| crystal | symmetry | case | theory | result | observed |
|---|---|---|---|---|---|
| silver copper sulfide | Pnma, no. 62 | selenium on the sulfur site, substituted fraction x = 1/8 | r2SCAN | calculated widest gap near the Fermi level 0.650 eV; calculated gap between filled and empty levels 0.650 eV | undoped AgCuS (room-temperature orthorhombic (beta), Cmc21): band gap 1.25 eV (powder, 300 K, diffuse reflectance) |
| Sn3GeO8 | Cmmm | - | WC | calculated widest gap near the Fermi level 0.510 eV; calculated gap between filled and empty levels 0.510 eV | - |
| MgV2O6 | C2/m | neutral Mg-on-V antisite, 27-atom cell | HSE06 | calculated widest gap near the Fermi level 3.388 eV; calculated gap between filled and empty levels 3.388 eV; net spin moment of the cell 1 μB; largest spin moment on one atom 0.419 μB | - |
| Cu$_{2}$InAlO$_{4}$ | P$\bar{3}$m1, no. 164 | neutral indium-on-aluminum antisite, 32 atoms/cell | PBE | calculated widest gap near the Fermi level 0.596 eV; calculated gap between filled and empty levels 0.596 eV | - |
| Cu$_{2}$ClBr | P4$_{2}$cm, no. 101 | - | GFN1-xTB (tight binding) | calculated widest gap near the Fermi level 2.092 eV; calculated gap between filled and empty levels 2.092 eV | - |
| GeSi$_{2}$C$_{3}$ | P3m1, no. 156 | gallium on the silicon site (3-fold site), substituted fraction x = 1/8 | PBE | calculated widest gap near the Fermi level 0.613 eV; calculated gap between filled and empty levels 0.000 eV | - |
| Al2GaInO6 | R3 | N_{O} (site 1 of 2), N doping level: 8.33% | PBE+D3(BJ) | calculated widest gap near the Fermi level 1.900 eV; calculated gap between filled and empty levels 0.364 eV | - |
| InGa$_{3}$O$_{6}$ | Cm, no. 8 | neutral oxygen vacancy (site 1 of 6), 30 atoms/cell | r2SCAN | calculated widest gap near the Fermi level 2.379 eV; calculated gap between filled and empty levels 2.379 eV | (In0.25Ga0.75)2O3 (alloy): band gap 4.55 eV (film) |